First-principles data

Task: estimate the DFT-PBEsol result for AlB2-type yttrium disilicide (-1% uniaxial strain along [0001]).
Answer: atomic volume 18.5 Å³ per atom
In the lab, unstrained YSi2 (P6/mmm) shows a volume of 17.71 Å³/atom (diffraction).

Task: estimate the DFT-PBEsol result for Au₂NiSn [P4/mmm].
Answer: lowest optical phonon frequency at Γ (imaginary shown as negative) 51.36 1/cm

Task: estimate the DFT-PBEsol result for K₂HfHF₅ [Amm2] (at 8 GPa).
Answer: optical transition energy (median) 12.12 eV

Q: What does evGW0@r²SCAN give for Ba₃Sc₄O₉ [R3̄]?
A: The calculated min. direct gap is 5.777 eV.

Q: What does DFT-HSE06 give for V₆MnCo [Cmmm]?
A: The atomic volume is 12.0 Å³ per atom.

Task: estimate the DFT-PBEsol result for Mn2Hf2CSi2 [I4/mmm] (spins ferromagnetic).
Answer: total magnetic moment per atom 0.24 Bohr magnetons per atom

Q: What does BEEF-vdW give for NaHf₂N₃ [P3̄m1]?
A: The bulk modulus is 140 GPa.

Task: estimate the DFT-r2SCAN result for BeCu₂PbSe₄ [Fmm2].
Answer: length of lattice vector a 8.021 Å, cell parameter along the b axis 8.022 Å, unit-cell parameter c 11.09 Å, density ρ 6.137 g/cm^3 and average nearest-neighbor distance 2.349 Å

Q: What does DFT-PBEsol give for Ba₂CoZnO₂S₂ [P3m1]?
A: The calculated bandgap is 0.23 eV.

Task: estimate the HLE17 result for Au₂AlGaSe₄ [I4̄].
Answer: strong-absorption onset (α = 10 μm⁻¹) 2.082 eV, optical reflectivity at a wavelength of 589 nm 28.32 %, optical constant n at 589 nm 3.191, extinction coefficient k at 589 nm 0.493, optical constant n at 193 nm 2.156 and extinction coefficient k at 193 nm 1.446

Q: What does HSE12s give for MoNi7 [P-6m2] (+0.5% biaxial strain in the (0001) plane)?
A: The atomic volume is 10.9 Å³ per atom.

Task: estimate the MACE-MPA-0 (machine-learned potential) result for BaScP₂O₈ [P3̄m1].
Answer: lowest optical phonon frequency at Γ (imaginary shown as negative) 62.38 1/cm

Q: What does LAK give for La₄SeS₃O₄ [Cm] (at 6 GPa) (remark: doubtful)?
A: The average electron effective mass is 0.59 m₀.

Q: What does r²SCAN-L give for VFe [P4/nmm] (remark: doubtful)?
A: The electronic density of states near the Fermi level (within about 0.2 eV) is 0.545 states/eV per atom, the average vF is 3.755 10⁵ m/s, the spin polarisation in the vicinity of the Fermi level is -3.08 % and the largest local spin magnetic moment μ_spin is 2.095 Bohr magnetons.
In experiments on VFe (CsCl type, ordered, Pm-3m), the ordered moment is 1.14 μB (for Fe, approximate, derived from sublattice moments of 80% ordered sample).

Task: estimate the DFT-r2SCAN result for lead telluride (PbTe) [P6₃/mmc] (-2% uniaxial strain along [0001]).
Answer: optical transition energy (median) 2.669 eV, elastic strain energy 2.197 meV/atom and longitudinal stress in uniaxial tension (+) or compression (−) -0.982 GPa

Q: What does DFT-PBEsol give for NaZn₂AlSe₄ [Aem2]?
A: The enthalpy of formation is -0.76 eV atom⁻¹.

Q: What does DFT-HSE06 give for TiFe₂Al [P4/mmm] (remark: doubtful)?
A: The largest local spin magnetic moment μ_spin is 2.200 Bohr magnetons.

Task: estimate the DFT-PBEsol result for ZnSnS [P3m1].
Answer: enthalpy of formation -0.25 eV atom⁻¹

Q: What does DFT (LDA) give for RuIn₃ [P4₂/mnm] (+3% biaxial strain in the (110) plane) (remark: doubtful: the gap is so narrow that the bands may be crossed or inverted)?
A: The calculated bandgap is 0.09 eV.

Q: What does DFT-r2SCAN give for C₆H₇NSe₃ [P2₁/m] (remark: doubtful)?
A: The ⟨ε∞⟩ is 3.484 and the static refractive index n(0) averaged over directions is 1.867.

Task: estimate the HSE06+D3 result for C₃H₅AuClN [P2₁/m] (at 8 GPa).
Answer: atomic volume 9.3 Å³ per atom

Q: What does DD-r²SCANH give for platinum disulfide (PtS₂) [R3̄m] (at 8 GPa)?
A: The calculated bandgap is 1.30 eV.
In the lab, PtS2 (P-3m1) at ambient pressure shows a band gap of 0.7 eV (powder, quoted from Hulliger).

Task: estimate the PET-OMAD-S (machine-learned potential) result for tantalum pentoxide (Ta₂O₅) [C2/m] (at 6 GPa).
Answer: atomic volume 13.0 Å³ per atom
Experiment gives Ta2O5 (Pmmm) at ambient pressure a volume of 12.73 Å³/atom (diffraction).

Task: estimate the vdW-DF-cx+SOC result for CsCl-type plutonium monotelluride.
Answer: total magnetic moment per atom 2.77 Bohr magnetons per atom